rhombohedral Ge3Te4 [R-3m, no. 166] by rVV10 → V/N 29 A^3/atom
tetragonal ZrSi2Ge [I4/mmm, no. 139] by PET-OMAD-S (machine-learned potential) → shear modulus (VRH average) 39.32 GPa, Young's modulus (Voigt–Reuss–Hill average) 106.4 GPa, second-order elastic constant C11 182.2 GPa, second-order elastic constant C12 143.5 GPa, second-order elastic constant C13 59.49 GPa, second-order elastic constant C33 200.4 GPa
trigonal ordered Sn0.5Si0.125Ge0.375 [P3m1, no. 156] by DFT (LDA) (remark: doubtful: it includes the strain energy of another functional's geometry) → E_f 0.1 eV atom⁻¹
HgMg3Se3Te [P3m1] by mTASK → CBM effective mass 0.23 m₀
tetragonal Hg3SeTe2 [I-4m2, no. 119], ε_[100] = -2.25%, uniaxial by DFT-r2SCAN → V/N 33 A^3/atom
orthorhombic ordered Cs0.25K0.25Li0.5Cl [Cmmm, no. 65] by DFT-HSE06 → frequency of the highest optical mode at Γ in the computed cell 215.1 1/cm
CaCdAsH [P63mc], on the lattice of CaCdPH by DFT-PBEsol → theoretical VBM–CBM gap 0.9 eV
tetragonal BiIn4Sb3 [I4mm, no. 107], external pressure of 0.5 GPa by DFT-PBEsol (remark: doubtful: it relaxed to a cell whose proportions differ from the given one's by over 8%) → min. optical phonon freq. at Γ (imag. as negative) 32.94 1/cm
orthorhombic Pb3Cd2S3Se2 [Imm2, no. 44] by DFT-r2SCAN → mass per unit volume 5.582 g/cm³, average nearest-neighbor distance ⟨dNN⟩ 2.703 Å, length of lattice vector a 4.346 Å, length of lattice vector b 4.595 Å, c 32.79 Å, mean Pb-site bond distance (CN = 4) 2.879 Å
C40 VSi2, ε_[11-20] = -1.2%, uniaxial by DFT (LDA) → V/N 12 A^3/atom; vs experiment: unstrained VSi2 (P6422): volume = 12.82 Å³/atom (diffraction)
SrGeNb2O8 [C2/m] by DFT-HSE06 → theoretical VBM–CBM gap 5.5 eV
SrCu2SiS3Se [P1], +1.6% biaxial strain in the (001) plane, other dimensions held by DFT-r2SCAN → min. optical phonon freq. at Γ (imag. as negative) 49.82 1/cm, orientationally averaged electronic relative permittivity εr,∞ 5.866, isotropically averaged refractive index n(λ → ∞) 2.422
trigonal Cd5ZnS2Te4 [P3m1, no. 156] by DFT-r2SCAN → theoretical VBM–CBM gap 0.7 eV
monoclinic MoP2 [C2/m, no. 12], lattice parameters set to NbP2 values by r2SCAN+SOC → theoretical VBM–CBM gap 0.0 eV; vs experiment: unstrained MoP2 (orthorhombic Cmc21): band gap = 0 eV (metallic, no gap)
SrYAuSTe2 [Cmcm], on the lattice of SrLaAuSTe2 by DFT-PBEsol (remark: doubtful) → orientationally averaged electronic relative permittivity εr,∞ 10.08, isotropically averaged refractive index n(λ → ∞) 3.175
K4ZnSb2 [R-3m] by vdW-DF-cx → second-order elastic constant C33 35.11 GPa, second-order elastic constant C44 2.25 GPa, isotropic Poisson ratio (VRH) 0.330, isotropic aggregate VP 2.895 km/s, shear sound speed (polycrystalline) 1.458 km/s, Debye temperature from elastic wave velocities 139.9 K
rhombohedral ZnSrBaGe [R3m, no. 160] by DFT (LDA) → DOS within ~0.2 eV of EF 0.487 states/eV per atom, mean Fermi speed 2.882 10⁵ m/s
tetragonal GeSi2 [I41/amd, no. 141], (001) in-plane biaxial strain of +1.6% by Tersoff (force field) → V/N 21 A^3/atom
cubic CuIrSc2 [Fm-3m, no. 225] by DFT-r2SCAN → second-order elastic constant C44 62.95 GPa, isotropic Poisson ratio (VRH) 0.337, isotropic aggregate VP 4.858 km/s, shear sound speed (polycrystalline) 2.407 km/s, Debye temperature from elastic wave velocities 314.1 K
tetragonal In2Au [I4/mcm, no. 140] by SevenNet-0 (machine-learned potential) → E_f -0.2 eV atom⁻¹; vs experiment: In2Au (Fm-3m): formation enthalpy = -18 kcal/mol (298.15 K)
cubic CuNb3N [Pm-3m, no. 221] by DFT-r2SCAN → theoretical VBM–CBM gap 0.0 eV
tetragonal NiFe2Mn [I4/mmm, no. 139], (001) in-plane biaxial strain of -1% by HSE12s (remark: doubtful: it relaxed to a cell whose proportions differ from the given one's by over 8%) → theoretical VBM–CBM gap 0.0 eV
rhombohedral SnCdLi2Br6 [R3, no. 146] by AM05 → hole effective mass mh* harmonically averaged over directions 2.249 m₀
NbP2 [C2/m] by HSEsol → theoretical VBM–CBM gap 0.0 eV
cubic AgAuTiMg [F-43m, no. 216] by rVV10 → V/N 18 A^3/atom
Lu3C [Immm] by DFT-PBEsol → V/N 22 A^3/atom
rhombohedral CdBe3SeTe3 [R3m, no. 160] by SevenNet-l3i5 (machine-learned potential) (remark: without LO-TO splitting) → maximum zone-center phonon frequency (no LO-TO splitting) 473 1/cm
KO2F2 [C2/m] by AM05 (remark: doubtful: it relaxed to a cell whose proportions differ from the given one's by over 8%) → V/N 19 A^3/atom
Ag2CdGeSe2Te2 [C2] by DFT (LDA) → E_f -0.2 eV atom⁻¹
tetragonal ordered Ba0.5Ca0.5O [P4/mmm, no. 123] by rigid-ion Morse (force field) → V/N 17 A^3/atom
ScRhZnCd3 [R3m] by HSE12 (remark: doubtful: the gap is so narrow that the bands may be crossed or inverted) → theoretical VBM–CBM gap 0.1 eV
wurtzite MgTe by DFT-PBEsol → E_f -0.8 eV atom⁻¹; vs experiment: formation enthalpy = -208 kJ/mol (wurtzite (B4), 298 K)